{"compound": "Ga2Rh2Y", "space_group": "#69", "method": "HISS", "volume per atom [Å³/atom]": 17.5}
{"compound": "ZrNi2P2", "space_group": "I4/mmm", "system": "+1% biaxial strain in the (100) plane", "method": "r2SCAN+rVV10", "volume per atom [Å³/atom]": 13.0}
{"compound": "CaAlGa3O7", "space_group": "P1", "system": "+1% uniaxial strain along [010]", "method": "DFT-HSE06", "volume per atom [Å³/atom]": 13.3}
{"compound": "Ag3ZrSc2", "space_group": "#123", "method": "DFT (LDA)", "volume per atom [Å³/atom]": 18.7}
{"compound": "molybdenum mononitride", "space_group": "#194", "system": "pressure: 6 GPa", "experimental value": "MoN (P63mc) at ambient pressure: volume = 10.01 Å³/atom (diffraction)", "method": "DFT-PBEsol", "volume per atom [Å³/atom]": 9.7}
{"compound": "barium antimonate", "space_group": "#123", "system": "under biaxial strain of -1% in the (001) plane", "experimental value": "unstrained BaSb2O6 (P-31m): volume = 15.59 Å³/atom (294 K, diffraction)", "method": "DFT-HSE06", "volume per atom [Å³/atom]": 13.6}
{"compound": "CoMn2Ge", "space_group": "#216", "method": "DFT-r2SCAN", "remark": "doubtful: the run may have ended in a false, metastable or unconverged electronic or spin state", "volume per atom [Å³/atom]": 13.2}
{"compound": "Zn2Mg3Ag", "space_group": "#38", "method": "HISS", "volume per atom [Å³/atom]": 18.1}
{"compound": "AgPd", "space_group": "#51", "method": "vdW-DF3-opt1", "volume per atom [Å³/atom]": 15.8}
{"compound": "ZnNiNa2O4", "space_group": "#10", "method": "DFT-HSE06", "volume per atom [Å³/atom]": 10.1}
{"compound": "CdCs2S2", "space_group": "#72", "system": "under biaxial strain of +1.6% in the (010) plane", "method": "DFT (LDA)", "volume per atom [Å³/atom]": 33.3}
{"compound": "RuHfN", "space_group": "#129", "method": "LAK", "volume per atom [Å³/atom]": 12.9}
{"compound": "NbTa2Si", "space_group": "#40", "system": "under biaxial strain of +0.5% in the (010) plane", "method": "r2SCAN+rVV10", "volume per atom [Å³/atom]": 16.5}
{"compound": "AlIn2Sc3N6", "space_group": "#38", "method": "BEEF-vdW", "volume per atom [Å³/atom]": 11.7}
{"compound": "ordered In0.5Ga0.5P0.5Sb0.5", "space_group": "#25", "method": "DFT (LDA)", "volume per atom [Å³/atom]": 26.5}
{"compound": "ZnAgAu5", "space_group": "#123", "method": "DFT-r2SCAN", "volume per atom [Å³/atom]": 17.8}